{"formula": "NpCsO4", "sg": "Cmcm", "xc": "PBE", "ρ_calc [g cm⁻³]": 5.85, "E_hull (compound itself excluded from the hull) [meV per atom]": -84, "cohesive energy (E_coh) [eV/atom]": 5.52}
{"formula": "LuMgPt", "sg": "P-62m", "xc": "r2SCAN", "magnetic moment per atom [μ_B/atom]": 0.00}
{"formula": "Mn3Ge", "sg": "P6_3/mmc", "xc": "PBE", "ρ_calc [g cm⁻³]": 8.12, "E_hull (compound itself excluded from the hull) [meV per atom]": 14, "cohesive energy (E_coh) [eV/atom]": 3.94, "DOS at EF [per eV per atom]": 0.68}
{"formula": "strontium germanate", "sg": "R-3", "xc": "HSE06", "calculated bandgap [eV]": 5.35, "observed": "SrGeO3 (cubic perovskite, Pm-3m): band gap 2.8 eV"}
{"formula": "TiIn2Cl6", "sg": "Fm-3m", "xc": "HSEsol", "mean atomic volume [Å³/atom]": 25.3}
{"formula": "KAs2BrCl6", "sg": "Cmcm", "xc": "HSE06", "calculated minimum direct energy gap [eV]": 3.68}
{"formula": "CmSbBr6", "sg": "R3", "xc": "r2SCAN+rVV10", "ρ_calc [g cm⁻³]": 5.07, "E_hull (compound itself excluded from the hull) [meV per atom]": 36, "cohesive energy (E_coh) [eV/atom]": 3.30}
{"formula": "Hf2N2Te", "sg": "C2/c", "xc": "r2SCAN", "enthalpy of formation [eV/atom]": -1.65}
{"formula": "molybdenum tetrabromide", "sg": "P2/c", "xc": "r2SCAN+rVV10", "remark": "the magnetic order is undecided", "magnetic moment per atom [μ_B/atom]": 0.40}
{"formula": "InCrO3", "sg": "Pnma", "xc": "r2SCAN+U with spin-orbit coupling", "spin canting angle [degrees]": 1.07, "weak ferromagnetic moment per magnetic atom [Bohr magnetons]": 0.055}
{"formula": "MgNaSi", "sg": "P4/nmm", "xc": "PBE", "ρ_calc [g cm⁻³]": 1.77, "E_hull (compound itself excluded from the hull) [meV per atom]": 130, "cohesive energy (E_coh) [eV/atom]": 2.33, "DOS at EF [per eV per atom]": 0.62}
{"formula": "PtBiSe", "sg": "P2_13", "xc": "PBEsol", "mean atomic volume [Å³/atom]": 22.3}
{"formula": "iron(III) antimonate", "sg": "I4_1md", "case": "transition: Néel", "xc": "r2SCAN+U fit to orders, Monte Carlo", "T_N (fit to magnetic configurations) [K]": 180}
{"formula": "YbKO2", "sg": "R-3m", "xc": "r2SCAN", "ρ_calc [g cm⁻³]": 6.59, "E_hull (compound itself excluded from the hull) [meV per atom]": -171, "cohesive energy (E_coh) [eV/atom]": 4.92, "observed": "density 6.54 g/cm³ (α-NaFeO2 type, powder, directly measured, not X-ray density)"}
{"formula": "Cs2BeMn2Se4", "sg": "P42/nnm", "xc": "r2SCAN+rVV10", "enthalpy of formation [eV/atom]": -1.17}
{"formula": "FeCuBr4", "sg": "P-42c", "xc": "r2SCAN+rVV10", "maximum local magnetic moment [Bohr magnetons]": 3.71, "spontaneous magnetization [T]": 0.00, "energy of the lowest non-ferromagnetic order relative to the ferromagnetic state [meV per magnetic atom]": -11}
{"formula": "V2Fe3SbO12", "sg": "Cc", "xc": "r2SCAN+U", "maximum local magnetic moment [Bohr magnetons]": 3.98, "spontaneous magnetization [T]": 0.00, "energy of the lowest non-ferromagnetic order relative to the ferromagnetic state [meV per magnetic atom]": -94}
{"formula": "Co7WP2", "sg": "I4/mmm", "xc": "r2SCAN", "energy of the lowest non-ferromagnetic order relative to the ferromagnetic state [meV per magnetic atom]": 15}
{"formula": "Mn4AsCl5", "sg": "C2/m", "case": "transition: Néel", "xc": "r2SCAN+U+rVV10 fit to orders", "θCW (fit to energies of magnetic configurations) [K]": -279, "width of the magnon spectrum from mapping the energies of magnetic orders onto a spin model [meV]": 19, "spin-wave velocity (total-energy mapping) [km s⁻¹]": 4.1}
{"formula": "TlCuSe", "sg": "P4/nmm", "xc": "HSE06", "calculated bandgap [eV]": 0.54, "observed": "TlCuSe (P4/nmm): band gap 0.56 eV (polycrystal, doped, Arrhenius fit of Hall carrier density)"}
{"formula": "AuTiB", "sg": "P-3m1", "xc": "PBE", "ρ_calc [g cm⁻³]": 10.70, "E_hull (compound itself excluded from the hull) [meV per atom]": 92, "cohesive energy (E_coh) [eV/atom]": 5.53, "DOS at EF [per eV per atom]": 0.42}
{"formula": "CuNiO5P", "sg": "C2/m", "case": "compare: mixture", "xc": "PBE", "DFT-PBE atomic volume [Å³/atom]": 11.67, "ΔEf (PBE) [eV/atom]": -1.289, "largest local magnetic moment in PBE [Bohr magnetons]": 0.84}
{"formula": "Ni2LiKO4", "sg": "P2_1/c", "xc": "r2SCAN+U", "ρ_calc [g cm⁻³]": 4.73, "E_hull (compound itself excluded from the hull) [meV per atom]": 43}
{"formula": "InRh2Lu", "sg": "Fm-3m", "xc": "r2SCAN", "bulk modulus [GPa]": 154}